DFT results

- HfZrMoGa in P4mm: PBEsol elastic constant C13 101.6 GPa, elastic constant C33 191.4 GPa, elastic constant C44 55.81 GPa, isotropically averaged Drude plasma energy 4.240 eV, intraband plasma energy for polarisation parallel to the basal plane 4.596 eV, bare c-axis plasma frequency ωp,c 3.417 eV
- Hf2NiGa in P4/mmm: PBEsol elastic constant C13 118.6 GPa, elastic constant C33 194.0 GPa, elastic constant C44 57.60 GPa, isotropically averaged Drude plasma energy 4.447 eV, intraband plasma energy for polarisation parallel to the basal plane 4.379 eV, bare c-axis plasma frequency ωp,c 4.582 eV
- AuMoZr2 in No. 123: PBEsol elastic constant C13 121.6 GPa, elastic constant C33 190.7 GPa, elastic constant C44 36.52 GPa, ν_VRH 0.381, vL (polycrystal) 4.435 km s⁻¹, transverse sound velocity vt of the polycrystalline aggregate 1.948 km s⁻¹
- Lu2Hf2O5Se2 in I4/mmm: PBEsol elastic constant C13 96.06 GPa, elastic constant C33 201.4 GPa, elastic constant C44 36.43 GPa, ν_VRH 0.318, vL (polycrystal) 4.863 km s⁻¹, transverse sound velocity vt of the polycrystalline aggregate 2.513 km s⁻¹
- Ni2MnMgC in No. 123: PBEsol (remark: not the ground state) elastic constant C13 82.86 GPa, elastic constant C33 440.0 GPa, elastic constant C44 81.86 GPa, maximum local spin moment 1.473 Bohr magnetons, ν_VRH 0.283, vL (polycrystal) 7.007 km s⁻¹
- D022 titanium trialuminide: PBEsol elastic constant C13 48.46 GPa, elastic constant C33 227.0 GPa, elastic constant C44 98.02 GPa, ν_VRH 0.176, vL (polycrystal) 8.261 km s⁻¹, transverse sound velocity vt of the polycrystalline aggregate 5.179 km s⁻¹ [observed: C13 = 45.5 GPa (tetragonal, single crystal), C33 = 217.5 GPa (tetragonal, single crystal), C44 = 92 GPa (tetragonal, single crystal), Poisson's ratio = 0.196 (ultrasonic pulse echo)]
- Sr2TeI2 in No. 164: LDA elastic constant C13 13.73 GPa, elastic constant C33 24.31 GPa, elastic constant C44 8.83 GPa, ν_VRH 0.292
- InZn2LiSe4 in No. 121: HISS elastic constant C13 41.78 GPa, elastic constant C33 74.78 GPa, elastic constant C44 31.55 GPa, ν_VRH 0.302, vL (polycrystal) 4.094 km s⁻¹, transverse sound velocity vt of the polycrystalline aggregate 2.180 km s⁻¹
- ordered SrMg0.5Zn0.5 in No. 123: HSE06 elastic constant C13 16.94 GPa, elastic constant C33 26.05 GPa, elastic constant C44 20.06 GPa, ν_VRH 0.234, vL (polycrystal) 3.482 km s⁻¹, transverse sound velocity vt of the polycrystalline aggregate 2.051 km s⁻¹
- AlAg2Sr in No. 166: PBEsol elastic constant C13 22.48 GPa, elastic constant C33 63.13 GPa, elastic constant C44 15.58 GPa, isotropically averaged Drude plasma energy 6.160 eV, intraband plasma energy for polarisation parallel to the basal plane 7.094 eV, mean ρ0 × λ over crystal directions 11.31 10⁻¹⁶ Ω m²
- CdSr4S5 in No. 139: PBEsol elastic constant C13 23.85 GPa, elastic constant C33 122.4 GPa, elastic constant C44 24.43 GPa, ν_VRH 0.252, vL (polycrystal) 4.932 km s⁻¹, transverse sound velocity vt of the polycrystalline aggregate 2.839 km s⁻¹
- Al5N2As3 in No. 119: PBEsol elastic constant C13 73.20 GPa, elastic constant C33 151.3 GPa, elastic constant C44 55.54 GPa, ν_VRH 0.278, hardness (Vickers, empirical estimate) 8.411 GPa, vL (polycrystal) 6.861 km s⁻¹
- Zn5Cd2S7 in No. 160: PBEsol elastic constant C13 46.73 GPa, elastic constant C33 136.6 GPa, elastic constant C44 23.02 GPa, ν_VRH 0.330, vL (polycrystal) 4.936 km s⁻¹, transverse sound velocity vt of the polycrystalline aggregate 2.486 km s⁻¹
- Sc2S2Se in No. 166: LDA elastic constant C13 13.40 GPa, elastic constant C33 47.35 GPa, elastic constant C44 9.45 GPa, ν_VRH 0.265
- Zr3La in No. 187: HSE06 elastic constant C13 37.95 GPa, elastic constant C33 121.9 GPa, elastic constant C44 23.61 GPa, ν_VRH 0.286, vL (polycrystal) 4.146 km s⁻¹, transverse sound velocity vt of the polycrystalline aggregate 2.268 km s⁻¹
- Cs2AlF5 in P4/mmm: PBEsol elastic constant C13 18.29 GPa, elastic constant C33 78.71 GPa, elastic constant C44 16.13 GPa, ν_VRH 0.261, vL (polycrystal) 3.500 km s⁻¹, transverse sound velocity vt of the polycrystalline aggregate 1.990 km s⁻¹
- MgPd2Zn in P4/mmm: PBEsol elastic constant C13 118.1 GPa, elastic constant C33 143.9 GPa, elastic constant C44 80.49 GPa, isotropically averaged Drude plasma energy 6.801 eV, intraband plasma energy for polarisation parallel to the basal plane 6.020 eV, bare c-axis plasma frequency ωp,c 8.141 eV
- ScAgSSe in R3m: PBEsol elastic constant C13 60.81 GPa, elastic constant C33 145.8 GPa, elastic constant C44 13.31 GPa, ν_VRH 0.372, vL (polycrystal) 4.448 km s⁻¹, transverse sound velocity vt of the polycrystalline aggregate 2.010 km s⁻¹
- AgHfSc2 in No. 123: PBEsol elastic constant C13 68.89 GPa, elastic constant C33 115.0 GPa, elastic constant C44 58.79 GPa, ν_VRH 0.289, vL (polycrystal) 4.310 km s⁻¹, transverse sound velocity vt of the polycrystalline aggregate 2.348 km s⁻¹
- Mg2HgBeS4 in No. 160: HSE06 elastic constant C13 45.44 GPa, elastic constant C33 135.4 GPa, elastic constant C44 17.68 GPa, ν_VRH 0.356, vL (polycrystal) 4.910 km s⁻¹, transverse sound velocity vt of the polycrystalline aggregate 2.324 km s⁻¹
- CuAuLa2 in No. 123: PBEsol elastic constant C13 53.68 GPa, elastic constant C33 74.06 GPa, elastic constant C44 23.43 GPa, isotropically averaged Drude plasma energy 5.081 eV, intraband plasma energy for polarisation parallel to the basal plane 5.303 eV, bare c-axis plasma frequency ωp,c 4.607 eV
- MgSrAsH in No. 156: PBEsol (remark: doubtful: it relaxed to a cell whose proportions differ from the given one's by over 8%) elastic constant C13 28.72 GPa, elastic constant C33 21.22 GPa, elastic constant C44 41.10 GPa, ν_VRH 0.228, vL (polycrystal) 4.058 km s⁻¹, transverse sound velocity vt of the polycrystalline aggregate 2.409 km s⁻¹
- InLiNa2I4 in No. 139: HISS+SOC elastic constant C13 8.54 GPa, elastic constant C33 39.85 GPa, elastic constant C44 6.39 GPa, ν_VRH 0.286, vL (polycrystal) 2.639 km s⁻¹, transverse sound velocity vt of the polycrystalline aggregate 1.444 km s⁻¹
- PtRh2Hf in No. 123: HSE06 elastic constant C13 178.8 GPa, elastic constant C33 394.3 GPa, elastic constant C44 174.4 GPa, ν_VRH 0.257, vL (polycrystal) 5.290 km s⁻¹, transverse sound velocity vt of the polycrystalline aggregate 3.023 km s⁻¹
- Al3Co4Ge in No. 123: PBEsol elastic constant C13 153.7 GPa, elastic constant C33 258.3 GPa, elastic constant C44 118.7 GPa, maximum local spin moment 0.538 Bohr magnetons, ν_VRH 0.295, vL (polycrystal) 6.637 km s⁻¹
- Sr2CdO2ClBr in I4mm: PBEsol elastic constant C13 27.15 GPa, elastic constant C33 74.28 GPa, elastic constant C44 13.41 GPa, ν_VRH 0.321, vL (polycrystal) 4.259 km s⁻¹, transverse sound velocity vt of the polycrystalline aggregate 2.189 km s⁻¹
- ordered Mg0.5Zn0.5Se in No. 156: PBEsol elastic constant C13 37.09 GPa, elastic constant C33 96.60 GPa, elastic constant C44 15.46 GPa, ν_VRH 0.344, vL (polycrystal) 4.364 km s⁻¹, transverse sound velocity vt of the polycrystalline aggregate 2.128 km s⁻¹
- LaSb2O4Br in P4/mmm: vdW-DF-cx elastic constant C13 37.17 GPa, elastic constant C33 95.18 GPa, elastic constant C44 28.90 GPa, ν_VRH 0.268, vL (polycrystal) 4.596 km s⁻¹, transverse sound velocity vt of the polycrystalline aggregate 2.587 km s⁻¹
- SnCu2Ti in No. 139: PBEsol elastic constant C13 122.5 GPa, elastic constant C33 117.8 GPa, elastic constant C44 29.59 GPa, isotropically averaged Drude plasma energy 4.461 eV, intraband plasma energy for polarisation parallel to the basal plane 4.452 eV, bare c-axis plasma frequency ωp,c 4.479 eV
- Ca4MgO5 in No. 87: PBEsol elastic constant C13 62.70 GPa, elastic constant C33 229.9 GPa, elastic constant C44 81.54 GPa, ν_VRH 0.220, vL (polycrystal) 8.185 km s⁻¹, transverse sound velocity vt of the polycrystalline aggregate 4.905 km s⁻¹
- Ni2RuW in No. 119: PBEsol elastic constant C13 240.8 GPa, elastic constant C33 435.7 GPa, elastic constant C44 149.5 GPa, isotropically averaged Drude plasma energy 4.376 eV, intraband plasma energy for polarisation parallel to the basal plane 4.135 eV, bare c-axis plasma frequency ωp,c 4.822 eV
- TiSi3C4 in P3m1: PBEsol elastic constant C13 84.36 GPa, elastic constant C33 450.4 GPa, elastic constant C44 37.28 GPa, ν_VRH 0.308, vL (polycrystal) 9.752 km s⁻¹, transverse sound velocity vt of the polycrystalline aggregate 5.137 km s⁻¹